Q: What does DFT-PBE give for tetragonal Au3Cu2Ag3 in #115 ((001) plane strained biaxially by +3%) (remark: doubtful: the k-mesh, or the interpolation on it, may be too coarse)?
A: The density of states within about 0.2 eV of the Fermi level is 0.287 states/eV per atom.

Task: estimate the rev-vdW-DF2 result for rhombohedral ordered In0.5Ga0.5O in #160.
Answer: volume 16.3 Å³/atom

Task: estimate the DFT-r2SCAN result for orthorhombic ordered Ta0.5Nb0.5P in #25 (Pmm2 configuration, 12% heteroatomic pairs).
Answer: energy of formation -1.06 eV/atom

Task: estimate the DFT-PBEsol result for ScAl4BN6 in P3m1 (at 3 GPa).
Answer: lattice constant a 3.077 Å, lattice constant c 14.92 Å, density 3.363 g/cm³, mean distance to the nearest neighbour 1.816 Å, shortest distance from B to its first shell of neighbours 1.474 Å and longest distance from B to its first shell of neighbours 1.474 Å

Q: What does optB88-vdW give for orthorhombic PbSnTe2 in #51 ((001) plane strained biaxially by -1%)?
A: The energy relative to the unstrained cell is 1.144 meV/atom and the mean in-plane stress, positive in tension is -0.564 GPa.

Q: What does DFT-PBEsol give for orthorhombic silicon(IV) oxide (SiO2) in #64 (+1.5% uniaxial strain parallel to [010])?
A: The energy relative to the unstrained cell is 0.501 meV/atom and the uniaxial stress, positive in tension is 0.339 GPa.

Q: What does DFT-r2SCAN give for Cu in Fm-3m?
A: The density of states within about 0.2 eV of the Fermi level is 0.276 states/eV per atom and the mean Fermi velocity is 11.77 10⁵ m/s.

Q: What does GFN1-xTB (tight binding) give for rhombohedral ordered AlP0.2As0.8 in #160?
A: The elastic constant C44 is 25.28 GPa, the Poisson's ratio (Hill average) is 0.310, the Vickers hardness (empirical estimate) is 4.448 GPa, the longitudinal speed of sound in a polycrystal is 5.465 km/s, the transverse speed of sound in a polycrystal is 2.868 km/s and the elastic Debye temperature is 343.0 K.

Task: estimate the PET-OMat-S (machine-learned potential) result for tetragonal ThRu2Ga2 in #139.
Answer: volume 18.6 Å³/atom

Task: estimate the DFT-PBE result for cubic BST 50/50 (BaSrTi2O6) in #225 ((001) plane strained biaxially by +0.75%).
Answer: theoretical smallest direct gap 1.736 eV
When BaSrTi2O6 (alloy, Pm-3m) is measured, the smallest direct gap is 3.96 eV (film, optical transmittance).

Q: What does SevenNet-l3i5 (machine-learned potential) give for orthorhombic In2GaAs3 in #44 ((001) plane strained biaxially by +2%)?
A: The energy relative to the unstrained cell is 5.069 meV/atom and the mean in-plane stress, positive in tension is 1.446 GPa.

Q: What does DFT (LDA) give for orthorhombic AuScH4 in #65?
A: The density of states within about 0.2 eV of the Fermi level is 0.137 states/eV per atom.